First-principles data

compound; space group; experimental value; functional; remark; result
SiS2F12; R-3; -; hybrid DFT (HSE06); -; computed direct band gap 7.45 eV
ThNF; R-3m; band gap 3.0 eV (approximate experimental value); hybrid DFT (HSE06); -; computed direct band gap 3.29 eV
Cu2ZnGeTeS3; Cm; -; hybrid DFT (HSE06); -; "computed direct band gap 1.22 eV; calculated density 4.87 g cm⁻³; energy above the convex hull of competing phases 45 meV atom⁻¹"
RbCuSe; P6_3/mmc; -; hybrid DFT (HSE06); -; computed direct band gap 1.32 eV
NaGa(CN2)2; Pnma; -; r2SCAN+rVV10; -; computed direct band gap 3.79 eV
ringwoodite (Mg2SiO4); -; Mg2SiO4 (forsterite, Pnma): optical gap 7.5 eV (single crystal, onset of absorption, possibly excitonic, band gap may be higher, optical transmission); hybrid DFT (HSE06); -; computed direct band gap 7.00 eV
RbRhTe2; P63/mmc; -; hybrid DFT (HSE06); -; "computed direct band gap 1.36 eV; computed energy gap including spin-orbit interaction 0.66 eV"
AgAuIn2S4; I-42m; -; r2SCAN+rVV10; -; computed direct band gap 0.13 eV
LaNdO2Te; I4mm; -; hybrid DFT (HSE06); 4f levels left out; computed direct band gap 3.01 eV
Li12B2P3O4(PO4)3; P2_1; -; hybrid DFT (HSE06); -; computed direct band gap 2.60 eV
LuNiAs; F-43m; -; hybrid DFT (HSE06); -; computed direct band gap 1.43 eV
Cs3BaZrSbTe3; P2_1/c; -; hybrid DFT (HSE06); -; computed direct band gap 2.26 eV
ZnPdO3; C2/m; -; hybrid DFT (HSE06); -; computed direct band gap 1.85 eV
Al4Si3O12; Pnma; -; hybrid DFT (HSE06); -; computed direct band gap 6.42 eV
half-Heusler TaCoSn; F-43m; -; r2SCAN+rVV10; -; computed direct band gap 1.75 eV
YbBO3; C2/c; -; hybrid DFT (HSE06); -; computed direct band gap 4.80 eV
Gd5Ru2O12; C2/m; -; hybrid DFT (HSE06); -; computed direct band gap 2.11 eV
HgBr2; P-3m1; HgBr2 (Cmc21): band gap 3.5 eV; hybrid DFT (HSE06); -; computed direct band gap 2.82 eV
NbNS; R-3m; -; hybrid DFT (HSE06); -; "computed direct band gap 1.03 eV; computed energy gap including spin-orbit interaction 0.97 eV; calculated density 4.50 g cm⁻³; energy above the convex hull of competing phases 15 meV atom⁻¹"
CrMoO6; P2_1/c; -; hybrid DFT (HSE06); -; "computed direct band gap 3.30 eV; computed energy gap including spin-orbit interaction 3.30 eV"
cinnabar (HgS); -; band gap 2.1 eV (red form); hybrid DFT (HSE06); -; computed direct band gap 2.26 eV
KReN2; P6_3/mmc; -; hybrid DFT (HSE06); -; computed direct band gap 2.31 eV
Cs2NaGaOS2; P21/c; -; DFT (r2SCAN); -; computed direct band gap 3.06 eV
α-B6O; -; -; hybrid DFT (HSE06); -; computed direct band gap 2.81 eV
NaAuO2; Cmcm; -; hybrid DFT (HSE06); -; computed direct band gap 3.31 eV
TlBaPbBiAsF5; R3m; -; hybrid DFT (HSE06); -; computed direct band gap 0.97 eV
4H-GaN; P63mc; GaN (wurtzite, P63mc): band gap 3.44 eV (300 K); hybrid DFT (HSE06); -; computed direct band gap 3.10 eV
Mg3TeO6; Ia-3; -; hybrid DFT (HSE06); -; computed direct band gap 4.19 eV
ZnGeAs2; P-4m2; ZnGeAs2 (chalcopyrite, I-42d): band gap 1.15 eV (at Γ); hybrid DFT (HSE06); -; computed direct band gap 0.29 eV
wurtzite LiBr; -; LiBr (Fm-3m): band gap 7.6 eV; DFT (r2SCAN); -; computed direct band gap 5.64 eV
WB2P4; P63/mmc; -; hybrid DFT (HSE06); -; "computed direct band gap 1.09 eV; calculated density 5.78 g cm⁻³"
stannite Cu2CdSiTe4; -; -; hybrid DFT (HSE06); -; computed direct band gap 1.33 eV